Computed values

According to GGA-PBEsol, Pd$_{2}$CuAl (space group P4/mmm, #123) has a volume of 13.4 Å^3/atom. According to vdW-DF2, LuTi$_{2}$Ga$_{4}$ (space group I4/mmm, #139) (+3.6% uniaxial strain along [001]) has an electronic DOS in a window of about ±0.2 eV centered on the Fermi energy of 0.942 states/eV per atom, an E(ε) − E(0) of 8.775 meV atom⁻¹ and a uniaxial stress σ (positive in tension) of 3.502 GPa. At the r2SCAN+SOC level, V$_{7}$Ge (space group Pm-3, #200) shows a volume of 13.3 Å^3/atom. According to r2SCAN meta-GGA, ZnCdS2 (space group Pmc21) has an average κ$_{L}$ at 300 K of 11.78 W/m-K and a lattice thermal conductivity (κ$_{xx}$ + κ$_{yy}$ + κ$_{zz}$)/3 at 300 K with one isotope per element of 12.44 W/m-K. According to r2SCAN+rVV10, antiperovskite Co$_{3}$InN has an electronic DOS in a window of about ±0.4 eV centered on the Fermi energy of 0.396 states/eV per atom, a spin polarisation near the Fermi level of -52.13 % and a largest on-site spin moment of 1.119 μ_B. At the HSE06 hybrid DFT level, Ba$_{2}$AuAs (space group R3m, #160) (remark: doubtful: it includes the strain energy of another functional's geometry) shows a ΔE relative to Fm-3m of 44.18 meV atom⁻¹. Experiment gives unstrained SnSe2 (P-3m1) a thermal conductivity of 6.9 W/(m K) (single crystal, in the basal plane, 300 K, laser flash). According to r2SCAN+D3(BJ), 1T-SnSe2 (space group P-3m1) (+3% uniaxial strain along [11-20]) has a lowest zone-centre optic mode frequency (negative when imaginary) of 121.6 cm^-1, an average κ$_{L}$ at 300 K of 6.028 W/m-K, a lattice thermal conductivity perpendicular to the c axis at 300 K of 8.341 W/m-K and a lattice thermal conductivity (κ$_{xx}$ + κ$_{yy}$ + κ$_{zz}$)/3 at 300 K with one isotope per element of 6.127 W/m-K. In the lab, Y2S3 (monoclinic, P21/m) shows a band gap of 2.58 eV. At the HSE06 hybrid DFT level, yttrium(III) sulfide (space group C2/c, #15) shows a theoretical energy band gap of 2.75 eV. In the lab, unstrained CdTe (F-43m) shows a band gap of 1.45 eV (bulk). According to r2SCANh, cinnabar-type cadmium telluride (+2.4% biaxial strain in the (10-10) plane) has a theoretical energy band gap of 1.07 eV. According to HSE06 hybrid DFT, HgZn3S4 (space group Cm) (at 1.5 GPa) has a theoretical energy band gap of 2.31 eV. According to GAM, Sn$_{4}$Zn$_{2}$S$_{3}$Se$_{3}$ (space group P3m1, #156) has a hole effective mass m$_{h}$* harmonically averaged over directions of 0.392 m_0. According to GGA-PBEsol, Cs$_{2}$ZrBr$_{5}$I (space group I4mm, #107) (-1.6% biaxial strain in the (100) plane) has an E(ε) − E(0) of 1.314 meV atom⁻¹ and an avg. in-plane stress (+ = tension) of -0.370 GPa. According to PET-MAD-S 1.6 (machine-learned potential), Pb$_{4}$Se$_{2}$STe (space group Cm, #8) (remark: without LO-TO splitting) has a highest Γ-point phonon frequency of 169 cm^-1. At the r2SCAN meta-GGA level, LuCuO$_{2}$ (space group R-3m, #166) (+2% biaxial strain in the (10-10) plane) shows a lowest zone-centre optic mode frequency (negative when imaginary) of 111.4 cm^-1. According to PET-MAD-S 1.6 (machine-learned potential), chalcopyrite copper aluminum sulfide (at 8 GPa) has an average κ$_{L}$ at 300 K of 5.037 W/m-K, a lattice thermal conductivity perpendicular to the c axis at 300 K of 5.132 W/m-K, a κ$_{L}$ along the c axis at 300 K of 4.849 W/m-K and a lattice thermal conductivity (κ$_{xx}$ + κ$_{yy}$ + κ$_{zz}$)/3 at 300 K with one isotope per element of 5.064 W/m-K. According to RPA@r2SCAN, Mg$_{4}$SiGeO$_{8}$ (space group F-43m, #216) has a formation energy of -2.87 eV per atom. According to r2SCAN meta-GGA, AgAcPb2Se4 (space group I4/mmm) has a crystal density of 7.607 g/cm³, a mean nearest-neighbor separation of 3.040 Å, an a-axis length of 6.160 Å, a unit-cell edge length c of 12.26 Å and an average Ag-site bond length (6 nearest neighbors) of 3.052 Å. At the HSE06 hybrid DFT level, BaNi3 (space group R-3m) (+2% uniaxial strain along [0001], other dimensions held) shows an electronic DOS in a window of about ±0.2 eV centered on the Fermi energy of 0.563 states/eV per atom, an average v$_{F}$ of 4.664 10⁵ m/s, an E(ε) − E(0) of 2.882 meV atom⁻¹ and a uniaxial stress σ (positive in tension) of 2.468 GPa. At the r2SCAN-L level, MgCdHgZnTe$_{4}$ (space group Pm, #6) shows a m$_{e}$* of 0.10 m_0. According to rVV10, Nb$_{2}$TiSnS$_{8}$ (space group P-1, #2) (+3% uniaxial strain along [001], other dimensions held) (remark: without LO-TO splitting) has a highest Γ-point phonon frequency of 319 cm^-1. At the r2SCAN meta-GGA level, SnSiGe2 (space group P3m1) (+2% biaxial strain in the (0001) plane) shows an E(ε) − E(0) of 9.085 meV atom⁻¹ and an avg. in-plane stress (+ = tension) of 2.942 GPa. At the rev-vdW-DF2 level, KAg$_{2}$SbSe$_{4}$ (space group I-42m, #121) shows a volume of 28.4 Å^3/atom. According to r2SCAN meta-GGA, Ti$_{3}$Ni$_{2}$Zn$_{3}$ (space group P-62m, #189) (on the lattice of Ti3Ni2Au3) has an electronic DOS in a window of about ±0.2 eV centered on the Fermi energy of 0.789 states/eV per atom. According to WC, MgY2Al (space group Fm-3m) has a volume of 24.2 Å^3/atom. At the GGA-PBEsol level, barium zincate (space group Cmcm, #63) (+1% biaxial strain in the (010) plane) shows an E(ε) − E(0) of 1.605 meV atom⁻¹ and an avg. in-plane stress (+ = tension) of 1.681 GPa. At the HISS level, NaAgZnSiTe$_{4}$ (space group I-4, #82) (remark: without LO-TO splitting) shows a highest Γ-point phonon frequency of 373 cm^-1. At the r2SCAN meta-GGA level, AlIn$_{3}$PAsSb$_{2}$ (space group Cm, #8) shows a volume of 29.5 Å^3/atom. According to HSE06 hybrid DFT, YScSe$_{2}$O$_{6}$F$_{2}$ (space group Pm, #6) has a theoretical energy band gap of 5.26 eV. At the r2SCAN+SOC level, In$_{3}$Al$_{3}$As$_{2}$Sb$_{4}$ (space group P3m1, #156) shows a formation energy of -0.29 eV per atom. At the r2SCAN+D3(BJ)-ATM level, Cs$_{2}$Rb$_{4}$OTe$_{2}$ (space group C2/m, #12) shows a volume of 38.3 Å^3/atom. According to GGA-PBEsol, Y$_{2}$InAlN$_{4}$ (space group P3m1, #156) has a formation energy of -1.05 eV per atom. Experiment gives Bi2S3 (orthorhombic, Pnma) a band gap of 1.25 eV. At the HSE06 hybrid DFT level, Bi2S3 (space group R-3c) shows a theoretical energy band gap of 1.72 eV.